compound	symmetry	case	observed	method	remark	result
SiGe3O8	C2	-0.8% biaxial strain in the (010) plane	-	DFT-PBE	-	hole eff. mass (directional harmonic avg.) 2.891 m0; ΔE vs. the undeformed cell 0.419 meV/atom; avg. in-plane stress (+ = tension) -0.372 GPa
ZrSi2O6	C222	-1% uniaxial strain along [100]	-	DFT-PBE	doubtful	hole eff. mass (directional harmonic avg.) 2.012 m0
SnTe	-	free-standing 2D crystal	-	DFT-PBEsol	-	hole eff. mass (directional harmonic avg.) 0.280 m0
K2ClBr	R-3m	-	-	r2SCAN+D3(BJ)	doubtful	hole eff. mass (directional harmonic avg.) 1.754 m0
ZnHfO3	R3c	+2% biaxial strain in the (11-20) plane	-	DFT-PBEsol	-	hole eff. mass (directional harmonic avg.) 1.964 m0
Sc2InAl3Mg3O12	Cm	-	-	DFT (LDA)	doubtful	hole eff. mass (directional harmonic avg.) 2.332 m0
ZrHfBa2O6	P4/mmm	at 3 GPa	-	GLLB-SC	doubtful	hole eff. mass (directional harmonic avg.) 1.325 m0
Cd3MgS2Te2	P3m1	on the lattice of MgZn3S2Te2	-	DFT-PBE	-	hole eff. mass (directional harmonic avg.) 0.255 m0
CdSnZnO3	P4mm	-	-	DFT (r2SCAN)	-	hole eff. mass (directional harmonic avg.) 0.844 m0
zincblende GeC	-	-	-	DFT (LDA)	-	hole eff. mass (directional harmonic avg.) 0.348 m0
Zr2SnMg3O9	Cmmm	at 12 GPa	-	optB88-vdW	doubtful	hole eff. mass (directional harmonic avg.) 1.474 m0
BaSrTi2O6	I4mm	+2.4% biaxial strain in the (001) plane	-	DFT-PBE	doubtful	hole eff. mass (directional harmonic avg.) 1.187 m0
PbGeSi2O8	C2/m	-	-	DFT-PBEsol	-	hole eff. mass (directional harmonic avg.) 1.376 m0; modulus of rigidity (Hill average) 122.8 GPa; modulus of elasticity (Hill average) 312.9 GPa; νH 0.274; longitudinal wave velocity of the polycrystalline aggregate 7.696 km/s
HgSe	P3_221	-	HgSe (zinc blende, F-43m): hole mass 0.78 m_e (single value)	DFT-PBE	-	hole eff. mass (directional harmonic avg.) 2.431 m0
Al5P2As2Sb	Imm2	-	-	DFT (r2SCAN)	doubtful	hole eff. mass (directional harmonic avg.) 0.405 m0
Li2TaSbO6	R-3	-	-	DFT (r2SCAN)	-	hole eff. mass (directional harmonic avg.) 2.314 m0
GeSi2O6	C2	-	-	PBEsol+D3(BJ)	doubtful	hole eff. mass (directional harmonic avg.) 3.485 m0
Al2YInN4	P-42m	+1.5% biaxial strain in the (110) plane, other dimensions held	-	DFT-PBE	-	hole eff. mass (directional harmonic avg.) 1.455 m0; ΔE vs. the undeformed cell 5.956 meV/atom; avg. in-plane stress (+ = tension) 4.988 GPa
ZrGe2O6	C222	-	-	DFT-PBEsol	doubtful	hole eff. mass (directional harmonic avg.) 2.750 m0
WMoSSe3	P3m1	+3% uniaxial strain along [0001], other dimensions held	-	DFT (LDA)	-	hole eff. mass (directional harmonic avg.) 1.034 m0
AlScN2	P4/mmm	-1.6% biaxial strain in the (110) plane	-	DFT (r2SCAN)	-	hole eff. mass (directional harmonic avg.) 0.325 m0; ΔE vs. the undeformed cell 8.322 meV/atom; avg. in-plane stress (+ = tension) -8.333 GPa
TiCaO3	R3m	-	-	DFT-PBE	-	hole eff. mass (directional harmonic avg.) 1.299 m0
K3MoI6	Fm-3m	-	-	LAK	-	hole eff. mass (directional harmonic avg.) 2.213 m0; highest spin moment of any atom 2.536 μB
rhombohedral WS2	-	-	WS2 (single-layer 2H, P63/mmc): hole mass 0.45 m_e (monolayer, doped, 85 K, ARPES)	r2SCAN+D3(BJ)	-	hole eff. mass (directional harmonic avg.) 0.640 m0
HfZrPb2O6	Pmm2	+1% biaxial strain in the (001) plane	-	DFT-PBEsol	doubtful	hole eff. mass (directional harmonic avg.) 0.585 m0
HfTiZr2O8	I-42m	+3% biaxial strain in the (100) plane, other dimensions held	-	DFT-PBEsol	-	hole eff. mass (directional harmonic avg.) 1.753 m0; ΔE vs. the undeformed cell 24.44 meV/atom; avg. in-plane stress (+ = tension) 11.41 GPa
theta-Al2O3	C2/m	-	-	DFT-PBEsol	-	hole eff. mass (directional harmonic avg.) 4.472 m0
CsAuBr2Cl	Cm	-	-	DFT-PBEsol	-	hole eff. mass (directional harmonic avg.) 0.104 m0
Ga2InN3	P3m1	-	-	DFT (LDA)	-	hole eff. mass (directional harmonic avg.) 0.309 m0
Cr4BiLiO8	I-4m2	+3.6% uniaxial strain along [100], other dimensions held	-	DFT-PBEsol	doubtful	hole eff. mass (directional harmonic avg.) 1.943 m0
Mo2SSe3	Pmn21	-2.4% biaxial strain in the (001) plane, other dimensions held	-	GFN1-xTB (tight binding)	doubtful: it relaxed to a cell whose proportions differ from the given one's by over 8%	hole eff. mass (directional harmonic avg.) 1.487 m0; ΔE vs. the undeformed cell 11.94 meV/atom; avg. in-plane stress (+ = tension) -4.245 GPa
Sn2PbBaO6	P4/mmm	-	-	DFT-PBEsol	doubtful	hole eff. mass (directional harmonic avg.) 1.545 m0